Computed values

[DFT (PBEsol)] hexagonal CoCu in P6̄m2, No. 187, (112̄0)-oriented surface, 8.6 Å thick film: mean NN distance = 2.377 angstrom, slab thickness between the outermost nuclei = 7.411 angstrom, shortest nearest-neighbor distance = 2.289 angstrom
[AM05] Hf2AuCuSi4 in P-4m2, Ag substituting for Cu, 1 in 4: density of electronic states g(E) within roughly 0.4 eV on either side of the Fermi level = 0.353 states/eV per atom
[DFT (PBE)] trigonal S in P3₂21, No. 154, substitutional Se atom (SeS), 1 out of 27: lattice parameter c = 4.442 angstrom, average nearest-neighbor distance at the 2-coordinate dopant site = 2.233 angstrom
[DFT (PBE)] GeS, Pb substituting for Ge in a sheet, 1 in 16: unit-cell parameter a = 3.708 angstrom, lattice constant b = 4.426 angstrom, height difference Δz between the highest and lowest atoms = 2.900 angstrom, average nearest-neighbor distance at the 3-coordinate dopant site = 2.755 angstrom, relative change in area per atom = 0.474 %
[DFT (PBEsol)] Hf3Ti5Si8 in Pm, Al substituting for Si (site 8 of 8), 12.5% Al: unit-cell parameter a = 8.350 angstrom, lattice constant b = 3.677 angstrom, lattice parameter c = 8.409 angstrom, average nearest-neighbor distance at the 9-coordinate dopant site = 2.653 angstrom, relative change in volume per atom = 1.563 %
[SevenNet-0 (machine-learned potential)] orthorhombic Nb₃Mo₅N₈ in Pmm2, No. 25, neutral vacant Mo site (VMo) (site 4 of 4), supercell size: 32 atoms, reference: pure elements: ΔE_f = 0.9 eV
[DFT (LDA)] PdNi in R-3m, (10-10) surface, 6.1 Å film: computed band gap E_g = 0.0 eV
[RPBE] trigonal CdHgSTe in P3m1, No. 156, (112̄0)-oriented surface, 6.5 Å thick film: E_vac − E_VBM = 5.3 eV
[DFT (PBEsol)] monoclinic MgCdZn₆O₈ in Cm, No. 8: conduction-band effective mass = 0.14 m₀
[DFT (r2SCAN)] CrSeTe in P3m1: density of electronic states g(E) within roughly 0.2 eV on either side of the Fermi level = 0.423 states/eV per atom, Fermi velocity averaged over the Fermi surface = 5.545 10⁵ m/s, spin polarization P close to the Fermi level = 39.87 %, largest on-site spin moment = 2.739 μ_B
[DFT (PBE)] orthorhombic CaMgSi in Pnma, No. 62, (001)-oriented surface, 12.4 Å thick film (remark: doubtful: the gap is so narrow that the bands may be crossed or inverted): computed band gap E_g = 0.1 eV [expt.: bulk CaMgSi (Pnma): band gap = 0.26 eV (photoemission)]
[MACE-MPA-0 (machine-learned potential)] WSiC2 in R3m, Ga substituting for Si, 1 in 7: substitution energy E_sub = 1.3 eV
[DFT (PBE)] trigonal AuCuI₂ in P3m1, No. 156: E_form = -0.1 eV/atom
[DFT (PBEsol)] zinc blende SnGe (remark: doubtful): density of electronic states g(E) within roughly 0.2 eV on either side of the Fermi level = 0.045 states/eV per atom
[hybrid DFT (HSE06)] hexagonal NaAuSe in P6₃/mmc, No. 194, (112̄0)-oriented surface, 8.8 Å thick film: E_vac − E_VBM = 5.8 eV
[SevenNet-0 (machine-learned potential)] Ba2TiNbO6 in P4/mmm: compression modulus = 155 GPa